Calculated properties

DFT-PBEsol predicts that Cs2S4Si [C2/m] (on the lattice of Cs2SiSe4) has a computed band gap of 2.65 eV.
In the lab, unstrained HLi (Fm-3m) shows a highest zone-centre phonon of 590.4 cm⁻¹ (zone-centre TO phonon). DFT (LDA) predicts that B1 HLi (-3% uniaxial strain along [110]) (remark: without LO-TO splitting) has a highest zone-center phonon frequency of 722 cm⁻¹.
DFT (LDA) gives a sheet of Sn2SSe3 a lattice constant a of 3.729 Å, a lattice constant b of 6.453 Å, a mean distance to the nearest neighbour of 2.627 Å and a height between the outermost atoms of 3.193 Å.
DFT-PBE predicts that N7Ti4Zr3 [C2/m] has a density of states within about 0.4 eV of the Fermi level of 0.398 states/eV per atom.
DFT-PBEsol predicts that A15 Mo3Ga [Pm-3n] (+1.2% biaxial strain in the (110) plane) has a density of 9.861 g/cm³, a mean distance to the nearest neighbour of 2.533 Å, a shortest distance from Ga to its first shell of neighbours of 2.732 Å, a longest distance from Ga to its first shell of neighbours of 2.774 Å and a strain normal to the (110) plane of -0.938 %.
DFT (LDA) predicts that tetragonal BiBrO has a shear modulus (Hill average) of 29.80 GPa, a Young's modulus (Hill average) of 74.87 GPa, an elastic constant C11 of 130.7 GPa, an elastic constant C12 of 66.91 GPa and an elastic constant C13 of 32.63 GPa.
GW (G0W0@PBE) predicts that BeLiSb [P63mc] has a computed band gap of 1.22 eV.
Experiment gives CuAlO2 (R-3m) a bulk modulus of 200 GPa (high-pressure X-ray diffraction). DFT-PBEsol gives 2H-CuAlO2 [P63/mmc] a bulk modulus of 182 GPa.
PBE+D3(BJ) predicts that H2K5P [P4/mmm] has a formation energy of -0.17 eV per atom.
DFT-PBE gives HfN4TiV2 [P2/m] (+3% biaxial strain in the (001) plane, other dimensions held) a density of states within about 0.2 eV of the Fermi level of 0.574 states/eV per atom.
DFT (r2SCAN) predicts that Cd2Mg3O8Zn3 [P3m1] has a hole mass (harmonic mean over directions) of 0.877 m_e.
SCAN predicts that MgP2Ru [R3m] has a computed band gap of 0.00 eV.
DFT-PBEsol gives KCoO2 [Cmme] (+1% biaxial strain in the (110) plane) a net magnetic moment of 0.00 μB per atom.
DFT (LDA) predicts that Ag2AlGaSe4 [I-4] has a lowest optical phonon at the zone centre (negative if imaginary) of 28.13 cm⁻¹.
GLLB-SC predicts that a 2D slab of ordered In0.75Ga0.25Se has a mean electron effective mass of 0.21 electron masses.
DFT (LDA) gives InSb3Se4Te2 [R3m] a computed band gap of 0.00 eV.
DFT-PBE gives Hf2N5Ti2Zr [Imm2] a volume of 11.1 Å³ per atom.
DFT-PBE predicts that Fe2Ni3Pt3 [P4mm] (+2% biaxial strain in the (001) plane) has a density of states within about 0.2 eV of the Fermi level of 0.865 states/eV per atom, a spin polarisation near the Fermi level of -51.23 % and a largest spin moment on one atom of 3.086 μB.
MACE-MPA-0 (machine-learned potential) gives CsOSSc [Pmm2] a formation energy of -2.02 eV per atom.
DFT (r2SCAN) predicts that Br3CsPb [I4/mcm] (remark: doubtful: it includes the strain energy of another functional's geometry) has a formation energy of -1.60 eV per atom.
DFT-PBE predicts that CGeSn2 [Pmn21] (at 3 GPa) has a density of states within about 0.2 eV of the Fermi level of 0.086 states/eV per atom.
DFT (r2SCAN) gives Hf2O8SiSn [I-4m2] (-4.5% biaxial strain in the (110) plane) a lattice constant a of 6.720 Å, a lattice constant c of 6.089 Å, a density of 7.669 g/cm³, a mean distance to the nearest neighbour of 1.811 Å, a shortest distance from Sn to its first shell of neighbours of 1.883 Å and a longest distance from Sn to its first shell of neighbours of 1.883 Å.
DFT (r2SCAN) predicts that HfNb3O8 [Imm2] has a volume of 12.0 Å³ per atom.
PET-OMat-S (machine-learned potential) predicts that CGeSi2 [R3m] (+1.5% uniaxial strain along [11-20], other dimensions held) has an energy relative to the unstrained cell of 1.634 meV/atom and a uniaxial stress, positive in tension of 2.181 GPa.